Computed values

Ca4HgPb2 (R-3m, no. 166)
functional: HSE06 hybrid DFT
formation energy: -0.63 eV per atom

Ag3PS4 (Pmn21, no. 31)
functional: Hartree-Fock
calculated direct band gap: 9.211 eV
observed: optical gap = 2.43 eV (at room temperature, by diffuse reflectance)

C5H10F6N2O4Se2 (P21/c, no. 14)
functional: r²SCAN+D3(BJ)
formation energy: -0.61 eV per atom

HgIn4Te3 (Pmmm, no. 47)
functional: OFR2
DOS within ~0.4 eV of E_F: 0.423 states/eV per atom

Ti5W3CN3 (Imm2), at 4 GPa
functional: r2SCAN meta-GGA
maximum first-shell N–neighbour separation r_max: 2.131 angstrom
volumetric strain: -1.497 %

ordered Ba0.5Ca0.5ZnSn (Imm2, no. 44), at 2 GPa
functional: optPBE-vdW
calculated bandgap: 0.00 eV

Ge2NiPtSi2Zr4 (Cm, no. 8)
functional: r²SCAN+rVV10
remark: doubtful: it includes the strain energy of another functional's geometry
formation energy: -1.00 eV per atom

C14H12N2Se4 (P-1, no. 2), at 2 GPa
functional: DD-r²SCANH
calculated bandgap: 1.32 eV

Te3Ti2 (R-3, no. 148), +3% biaxial strain in the (10-10) plane, other dimensions held
functional: DFT-LDA
DOS within ~0.2 eV of E_F: 0.872 states/eV per atom

Co4IrNi3 (P3m1, no. 156)
functional: r2SCAN meta-GGA
atomic volume: 11.3 Å³/atom

AgZn5 (P4/mmm, no. 123)
functional: GGA-PBEsol
bulk modulus B_0: 96 GPa

Pb2I3Br (P-3m1)
functional: HSE06 hybrid DFT
mass density: 6.590 g/cc
average nearest-neighbor distance: 3.367 angstrom
lattice constant a: 5.644 angstrom
c lattice constant: 7.991 angstrom
mean distance between the lead site and the 11 closest atoms: 3.686 angstrom

AlBGaP3 (Cm, no. 8), on the lattice of GaAlBAs3
functional: DFT-LDA
hole effective mass (harmonic mean over directions): 0.244 m0

Bi2Te3 (C2/m), at 0.5 GPa
functional: DFT-LDA
DOS within ~0.2 eV of E_F: 0.080 states/eV per atom

Fe3N8 (R-3m, no. 166), spins up-up-down
functional: HSE06 hybrid DFT
net magnetization: 0.07 Bohr magnetons per atom

InGaPSb (P2221), +1% biaxial strain in the (001) plane
functional: PET-OMat-S+D3(BJ) (machine-learned potential)
atomic volume: 27.3 Å³/atom

Sr2VNbO6 (C2/m), spins alternating (001) planes
functional: GGA-PBEsol
atomic volume: 12.1 Å³/atom

FeTa7 (Im-3m, no. 229)
functional: HSE06 hybrid DFT
bulk modulus B_0: 203 GPa

parawollastonite-type CdO3Si, +1% uniaxial strain along [010]
functional: GGA-PBEsol
calculated direct band gap: 2.679 eV
observed: unstrained CdO3Si (P21/c): band gap = 5.1 eV (powder, 10 K, synchrotron UV-VUV luminescence excitation edge)

CuGe2MnSr (C2, no. 5)
functional: DFT-LDA
remark: not the ground state; doubtful: it includes the strain energy of another functional's geometry
energy per atom referenced to the I-4m2 atomic arrangement: 0.958 meV atom⁻¹

Co2O3Sr (Cmmm, no. 65)
functional: BEEF-vdW
atomic volume: 13.6 Å³/atom

2H-NiO3Sr
functional: WC
remark: doubtful: it includes the strain energy of another functional's geometry
formation energy: -1.87 eV per atom

Cd6STe5 (P3m1)
functional: r²SCAN50
calculated direct band gap: 3.469 eV

Hf3ZrPd4Ge4 (Pm)
functional: HSE06 hybrid DFT
atomic volume: 16.8 Å³/atom